TlMo6Se8 in R-3
functional: r2SCAN meta-GGA
density ρ: 7.02 g/cm3
formation energy ΔE_cp relative to the most competing phases: 44 meV/atom
cohesive energy E_c: 4.34 eV atom⁻¹
N(E_F): 0.59 per eV per atom

KTaO3 in Pm-3m, No. 221
functional: HSE06 hybrid DFT
formation energy per atom: -2.74 eV atom⁻¹
expt.: formation enthalpy = -1408 kJ/mol, or -2.919 eV/atom (perovskite, powder, calorimetry)

Sr23Ca8GaO32 in P4/mmm, No. 123
functional: r2SCAN0
formation energy per atom: -2.90 eV atom⁻¹

AgAlSeS in Cc, No. 9
functional: HSE06 hybrid DFT
theoretical energy gap: 2.70 eV

(1 1 1)-oriented Pr3Si6N11 surface in P4bm, No. 100
functional: r2SCAN+rVV10
remark: from the mean of two faces 1.3 eV apart; 4f levels left out
electron affinity (semilocal DFT): 1.84 eV
E_vac − E_VBM (semilocal DFT): 5.16 eV

wakefieldite (YVO4), (1 0 0) face
functional: r2SCAN meta-GGA
E_ads(H2O) on a metal or metalloid ion: -0.87 eV
E_ads(NH3) on a metal or metalloid ion: -0.98 eV
adsorption energy difference (H2O minus NH3) at a metal or metalloid cation site: 0.11 eV

Cu2ZnSiSeS3 in Pc, No. 7
functional: r2SCAN meta-GGA
density ρ: 4.40 g/cm3
formation energy ΔE_cp relative to the most competing phases: 11 meV/atom
cohesive energy E_c: 3.79 eV atom⁻¹

Lu2In in P6_3/mmc, No. 194
functional: r2SCAN meta-GGA
bulk modulus K: 64 GPa

La4CoO8 in Cmmm, No. 65
functional: HSE06 hybrid DFT
formation energy per atom: -2.89 eV atom⁻¹

Sr3Si2As4 in C2/c, No. 15, neutral missing silicon atom (V_{Si}), Si-rich conditions
functional: r2SCAN meta-GGA
E_f: 2.39 eV

(1 1 0)-oriented cubic perovskite BaBiO3 surface
functional: r2SCAN+rVV10
work function Φ: 4.64 eV

NaHg2In2 in I4/mmm
functional: r2SCAN+rVV10
magnetization M: 0.00 μB/atom

As4Se4 in P2_1/c, No. 14
functional: CCSD(T) on pairs of molecules (with Hartree-Fock, MP2 and D4 for the rest)
E_latt from CCSD(T): 152.8 kJ mol⁻¹

ZrCu2Si2 in I4/mmm, No. 139
functional: r2SCAN meta-GGA
r²SCAN adsorption energy of OH: -0.90 eV
r²SCAN adsorption energy of Cl: -1.61 eV
atomic chlorine adsorption energy minus OH adsorption energy from the r²SCAN meta-GGA: -0.709 eV

(01-12)-oriented Mg5Ta3N8 surface in R-3m, No. 166
functional: r2SCAN+rVV10
surface formation energy: 1.52 J/m²

Ba2NiWO6 in Fm-3m, start: r²SCAN
functional: spin-polarised G0W0 from r2SCAN
G0W0 quasiparticle energy of the lowest unoccupied d level measured from E_C (r2SCAN start): 0.00 eV

Cd(OH)Cl in P6_3mc, No. 186
functional: r2SCAN+rVV10
bulk modulus K: 51 GPa

Sm2Zr2O7 in Fd-3m
functional: r2SCAN meta-GGA
shear modulus μ: 96 GPa
tensile modulus: 245 GPa
expt.: shear modulus = 91 GPa (ultrasonic pulse-echo), Young's modulus = 231 GPa (powder)

CaGe2O5 in P-1
functional: HSE06 hybrid DFT
theoretical smallest direct band-gap energy E_g,dir: 4.64 eV
density ρ: 4.82 g/cm3
formation energy ΔE_cp relative to the most competing phases: 3 meV/atom
expt.: CaGe2O5 (phase not stated): density = 4.86 g/cm³

epsilon-Ti2N
functional: HSE06 hybrid DFT
theoretical energy gap: 0.00 eV

KAg15Ga16Se24S8 in P1, (1-10) surface
functional: r2SCAN meta-GGA
surface formation energy: 0.39 J/m²

kesterite Cu2BeSnSe4
functional: r2SCAN meta-GGA
optical dielectric constant calculated with r2SCAN: 11.04

Ag8BiTe6 in R-3
functional: r2SCAN+rVV10
density ρ: 7.94 g/cm3
formation energy ΔE_cp relative to the most competing phases: 39 meV/atom
cohesive energy E_c: 2.93 eV atom⁻¹
N(E_F): 0.47 per eV per atom

(1 1 0)-oriented MgRu2O6 surface in P4_2/mnm, No. 136
functional: RPBE
RPBE ΔE_ads(*H): -1.752 eV

NbWO5 in P-1, No. 2
functional: HSEsol
mean atomic volume: 11.7 Å^3/atom

HfSnO4 in Cmmm, No. 65
functional: r2SCAN (on a learned potential's structures, which DFT didn't relax again where its forces were small, with any size correction from that potential's own relaxations)
activation barrier for oxygen vacancy migration in three dimensions: 1.47 eV

Sm2Si2O7 in Fd-3m, No. 227
functional: HSE06 hybrid DFT
remark: 4f levels left out
theoretical energy gap: 6.47 eV

(11-20)-oriented CdGaSbS surface in R3m, No. 160
functional: r2SCAN+rVV10
ionization potential (IP): 5.12 eV

(1 0 1)-oriented SrCaGe surface in P4/nmm, No. 129
functional: r2SCAN meta-GGA
ionization potential (IP): 2.64 eV

Ba(O2)2 in P-1
functional: HSE06 hybrid DFT
magnetization M: 0.00 μB/atom

ScTi in Pbcm, No. 57
functional: r2SCAN meta-GGA
largest site-resolved magnetic moment: 0.63 μB
J_s: 0.00 T
absolute spin polarisation at the Fermi level: 0.00 %
energy change from FM to the most stable non-FM ordering: -20 meV per magnetic atom

Zr2CAs in P6_3/mmc, No. 194
functional: r2SCAN meta-GGA
elongation of the equilibrium crystal habit: 1.43
flatness of the minimum-surface-energy crystal shape: 1
dominant facet family's share of the equilibrium crystal shape (ECS) area: 47 %
area-weighted mean surface energy from the Wulff construction: 1.60 J/m²
nanoparticle formation energy (size 5 nm): -0.925 eV atom⁻¹
particle sphericity from the Wulff construction: 0.93